Q: What does DFT (PBE) give for MnPtNi6 in P4/mmm (at 10 GPa)?
A: The mean atomic volume is 11.2 Å^3/atom.

Task: estimate the DFT (PBEsol) result for NiFeF4 in Cmmm.
Answer: mean atomic volume 11.2 Å^3/atom

Task: estimate the GFN1-xTB (tight binding) result for NiCo3Si8 in R-3m (uniaxial [1-100] strain of -2%).
Answer: mean atomic volume 13.8 Å^3/atom

Q: What does r2SCAN meta-GGA give for GaAg3 in Pm-3m?
A: The mean atomic volume is 16.9 Å^3/atom.

Task: estimate the EAM (force field) result for AuPd in R-3m (+1% biaxial strain parallel to (0001)).
Answer: mean atomic volume 16.0 Å^3/atom

Task: estimate the AM05 result for KAlSiO4 in P31c (-2% biaxial strain in the (0001) plane).
Answer: mean atomic volume 14.1 Å^3/atom
In the lab, unstrained KAlSiO4 (P31c) shows a volume of 14.32 Å³/atom (diffraction).

Task: estimate the PBE+U result for Ni2Na2O3 in P21/c.
Answer: mean atomic volume 12.9 Å^3/atom

Task: estimate the PW91 result for Zn3MgO4 in Cm (uniaxial [001] strain of +1%).
Answer: mean atomic volume 12.4 Å^3/atom

Task: estimate the PET-MAD-S 1.6+D3(BJ) (machine-learned potential) result for AuBiF4 in Cmmm.
Answer: mean atomic volume 18.9 Å^3/atom

Task: estimate the PET-OMat-S (machine-learned potential) result for MgCd2S3 in P3m1 (+2.4% biaxial strain parallel to (0001)).
Answer: mean atomic volume 25.8 Å^3/atom

Task: estimate the PBE+D3(BJ) result for InOBr in Pmmn (uniaxial [010] strain of +3%).
Answer: mean atomic volume 22.0 Å^3/atom

Task: estimate the PET-OMat-S (machine-learned potential) result for CrAgSe2 in R3m.
Answer: mean atomic volume 21.6 Å^3/atom
Experiment gives it a volume of 20.66 Å³/atom (4 K, diffraction).

Q: What does r2SCAN meta-GGA give for InKP2S7 in C2 (+1.5% biaxial strain parallel to (010))?
A: The mean atomic volume is 26.2 Å^3/atom.
Measurements on unstrained InKP2S7 (C2) find a volume of 24.74 Å³/atom (diffraction).

Task: estimate the MACE-MPA-0 (machine-learned potential) result for Te in Pm-3m (P = 3 GPa).
Answer: mean atomic volume 30.6 Å^3/atom
In the lab, Te (P3221) at ambient pressure shows a volume of 33.77 Å³/atom (diffraction).

Q: What does PET-OMat-S (machine-learned potential) give for TiNiLa2O6 in P4/mmm (P = 6 GPa)?
A: The mean atomic volume is 11.8 Å^3/atom.

Q: What does rev-vdW-DF2 give for Mo2SeS3 in P3m1 (+0.8% biaxial strain parallel to (0001))?
A: The mean atomic volume is 18.7 Å^3/atom.

Q: What does SevenNet-0 (machine-learned potential) give for Al2RhTi in I4/mmm (remark: doubtful)?
A: The mean atomic volume is 14.9 Å^3/atom.

Q: What does DFT (PBE) give for WMoO5 in I4mm?
A: The mean atomic volume is 18.0 Å^3/atom.

Q: What does DFT (PBE) give for Cd2CaBaO4 in P4/mmm?
A: The mean atomic volume is 16.7 Å^3/atom.

Q: What does DFT (PBEsol) give for SnSiGe2 in Pmm2 (-3% biaxial strain parallel to (010))?
A: The mean atomic volume is 23.9 Å^3/atom.

Task: estimate the DFT (PBEsol) result for Ta2O5 in Cmmm (+0.5% biaxial strain parallel to (001)).
Answer: mean atomic volume 14.0 Å^3/atom
Measurements on unstrained Ta2O5 (Pmmm) find a volume of 12.73 Å³/atom (diffraction).

Task: estimate the CHGNet 0.3.0 (machine-learned potential) result for Zn5MgSe6 in P3m1.
Answer: mean atomic volume 24.2 Å^3/atom

Q: What does DFT (PBEsol) give for SnSiO4 in I41md (-1.2% biaxial strain parallel to (001))?
A: The mean atomic volume is 9.9 Å^3/atom.

Q: What does PW91 give for hcp Fe (remark: doubtful)?
A: The mean atomic volume is 10.3 Å^3/atom.
When Fe (Im-3m) is measured, the volume is 11.78 Å³/atom (298 K, diffraction).